[DFT (PBEsol)] CaAg (Cmcm): volume = 26 Å³/atom; vs experiment: volume = 27.05 Å³/atom (diffraction)
[DFT (r2SCAN)] MgCdZn3S5 (R3m), -1% biaxial strain in the (0001) plane: volume = 21 Å³/atom
[LAK] ScO (P63/mmc): volume = 12 Å³/atom
[DFT (r2SCAN)] CsNaPbF6 (P312): volume = 21 Å³/atom